First-principles data

Calculations on Mn2PtO6 [C2/m, #12] with LDA yield a volume of 9.8 Å³/atom.

Calculations on MgFeP8 [P-1, #2] with r²SCAN+rVV10 yield a volume of 16.4 Å³/atom.

With r²SCAN, we obtain for UFeGa [P-62m, #189] a volume of 17.2 Å³/atom.

Calculations on Li4CrO5 [F-43m] with r²SCAN+U yield a volume of 12.9 Å³/atom.

Calculations on SrNi6 [P-31m, #162] with GGA-PBEsol yield a volume of 15.5 Å³/atom.

Calculations on Fe3CoGe4 [R3, #146] with r²SCAN yield a volume of 12.7 Å³/atom.

Calculations on cubic Rb2TiF6 [Fm-3m, #225] with r²SCAN yield a volume of 17.5 Å³/atom.

With GGA-PBE, we obtain for K2Ti3Se6 [P-31m, #162] a volume of 25.8 Å³/atom.

Calculations on Ti2NbCu [P4/nmm, #129] with r²SCAN+rVV10 yield a volume of 15.7 Å³/atom.

Calculations on Li4Ni3W2O11 [P1] with r²SCAN+U yield a volume of 9.8 Å³/atom.

With r²SCAN, we obtain for ZnThO3 [Pnma] a volume of 12.5 Å³/atom.

When KF (Fm-3m) is measured, the volume is 19.11 Å³/atom (diffraction). With r²SCAN, we obtain for KF [F-43m, #216] a volume of 25.3 Å³/atom.